First-principles data

tetragonal In3Ru (P42/mnm); PET-MAD-S 1.6 (machine-learned potential); volume: 22.3 Å³/atom
YNiCuZn (R3m); DFT-PBEsol; volume: 16.4 Å³/atom
SrCu2O2 (I41/amd), -1% biaxial strain in the (001) plane; PET-OMat-S (machine-learned potential); volume: 14.8 Å³/atom
orthorhombic Ge3Y (Cmcm), at 2 GPa; r2SCAN+SOC; volume: 20.2 Å³/atom
RbZnCoH6 (P312); SevenNet-0+D3(BJ) (machine-learned potential) (remark: doubtful: it relaxed to a cell whose proportions differ from the given one's by over 8%); volume: 10.4 Å³/atom
trigonal Tl2Te (thallium(I) telluride) (P-3m1), (0001) in-plane biaxial strain of +1.5%; DFT-HSE06; volume: 37.9 Å³/atom; vs lab value: unstrained Tl2Te (C2/c): volume 32.68 Å³/atom (293 K, diffraction)
monoclinic Ag5Pd4 (C2/m); MS-PBEl; volume: 16.0 Å³/atom
rhombohedral MgO6TaTi2 (R3), (0001) in-plane biaxial strain of -1.6%; DFT-r2SCAN; volume: 10.5 Å³/atom
cubic MoC (Fm-3m); OFR2; volume: 10.3 Å³/atom
tetragonal AlAu2BSe4 (I-4); DFT-PBEsol; volume: 21.1 Å³/atom
C12Cl8N4S2 (C2/m), at 1 GPa; PET-OMAD-S+D3(BJ) (machine-learned potential); volume: 15.0 Å³/atom
AlGaSe3 (Pmm2); DFT-HSE06; volume: 25.6 Å³/atom
orthorhombic AlNi4Pt3 (Pmm2); DFT-HSE06 (remark: doubtful); volume: 13.3 Å³/atom
monoclinic CNi2P2Sr2 (C2/m); DFT-PBEsol; volume: 17.3 Å³/atom
hexagonal AlLaOSi (P63mc), at 5 GPa; DFT-r2SCAN; volume: 18.8 Å³/atom
hexagonal Ag3Ni (P63/mmc); EAM (force field); volume: 15.9 Å³/atom